Computed values

formula  space group  method  energy above hull [meV/atom]  cohesive energy [eV/atom]  density [g/cm³]  formation energy with spin-orbit coupling [eV/atom]  observed
triclinic F4NaYb  #1  DFT-r2SCAN  5  4.88  6.46  -3.794  F4NaYb (alloy, P-6): formation enthalpy = -2253 kJ/mol (298 K, oxide melt solution calorimetry)